With r2SCAN+rVV10, we obtain for MoNbAlO7 (P-1) a crystallographic density Dx of 4.94 g/cm^3, a formation energy ΔEcp relative to the most competing phases of 14 meV per atom and an E_coh of 6.35 eV/atom. Calculations on ordered Ta0.5Nb0.5Os3Ir (C2) with DFT-r2SCAN yield an average volume per atom of 14.7 Å3/atom. Calculations on In3Y2N5 (R-3m) with DFT-r2SCAN yield a crystallographic density Dx of 7.34 g/cm^3, a formation energy ΔEcp relative to the most competing phases of 102 meV per atom and an E_coh of 4.68 eV/atom. Experiment gives MnO (cubic, Fm-3m) a formation enthalpy of -385 kJ/mol (298 K). Calculations on MnO (Pm-3n) with r2SCAN+U yield an E_f of -1.87 eV/atom. Calculations on Cr2Si5O12 (P1) with r2SCAN+U yield a computed band gap Eg of 2.89 eV. With DFT-r2SCAN, we obtain for HfZn2O4 (R-3m) an E_f of -2.39 eV/atom. Calculations on PtPdSc4 (Pmc21) with DFT-r2SCAN yield an E_f of -0.85 eV/atom. Calculations on PdCr4 (I4/mmm) (double counting: fixed, bands: pbesol, kelvin: 600) with PBEsol+DMFT at 600 K with a fixed double counting yield a spectral weight on magnetic ions normalised to the total at the poorer edge of the DMFT energy gap, assigned 0 if there is no gap or a broad band sets it of 0.00 %. Calculations on SrBC2 (C2/m) with r2SCAN+rVV10 yield a crystallographic density Dx of 3.72 g/cm^3, a formation energy ΔEcp relative to the most competing phases of 40 meV per atom and an E_coh of 6.18 eV/atom. Calculations on ordered Sr0.5Ca0.5FeAs1.5P0.5 (Pm) with DFT-PBEsol yield an E_f of -0.75 eV/atom. With r2SCAN+rVV10, we obtain for AgLaSb2O5 (P21) an average volume per atom of 16.0 Å3/atom. When Cr2O3 (corundum, R-3c) is measured, the smallest direct gap is 3.2 eV (film, 300 K, UV-Vis-IR absorption). With r2SCAN+U, we obtain for alpha-chromic oxide a computed direct band gap of 3.10 eV. Calculations on Ag2Pd5Si3 (P-1) with DFT-r2SCAN yield an E_f of -0.48 eV/atom. With r2SCAN+U, we obtain for V4NiCdMg2Cu2O16 (C2/m) a maximum local moment m_max of 1.70 μ_B, a saturation magnetization of 0.00 T and a magnetic energy difference ΔE = E_other − EFM (lowest-energy other order) of -5.9 meV per magnetic atom. Calculations on Li3GaBi2 (Ibam) with r2SCAN+rVV10 yield a B0 of 28 GPa. Calculations on Li3MnO4 (lithium hypomanganate) (Pnma) with r2SCAN+U yield a computed band gap Eg of 2.41 eV. With DFT-r2SCAN, we obtain for LiSi2BN4 (I-4) a modulus of rigidity (G) of 175.7 GPa and an E-modulus of 426 GPa. Calculations on Ru2ZrO7 (P21/c) with r2SCAN+rVV10 yield an E_f of -1.81 eV/atom. With DFT-r2SCAN, we obtain for Co2WNb (C2/m) a crystallographic density Dx of 12.07 g/cm^3, a formation energy ΔEcp relative to the most competing phases of 56 meV per atom, an E_coh of 5.97 eV/atom and a density of states at the Fermi level of 0.81 per eV per atom. Calculations on CoGeS3 (C2221) with DFT-r2SCAN yield a maximum local moment m_max of 2.21 μ_B, a saturation magnetization of 0.00 T and a magnetic energy difference ΔE = E_other − EFM (lowest-energy other order) of -126 meV per magnetic atom. With DFT-r2SCAN, we obtain for Sn4Pa2O9 (C2/m) a crystallographic density Dx of 7.31 g/cm^3, a formation energy ΔEcp relative to the most competing phases of 109 meV per atom and an E_coh of 5.86 eV/atom. Calculations on BNO4 (P21) with r2SCAN+rVV10 yield an average volume per atom of 12.4 Å3/atom. Calculations on HfV2O5 (Cmcm) with r2SCAN+U yield a computed direct band gap of 1.71 eV. With DFT-r2SCAN, we obtain for Mn3Mo4Ti (R-3m) a maximum local moment m_max of 2.65 μ_B, a saturation magnetization of 0.37 T, a spin polarization ratio at the Fermi energy (absolute value) of 32 % and a magnetic energy difference ΔE = E_other − EFM (lowest-energy other order) of 82 meV per magnetic atom.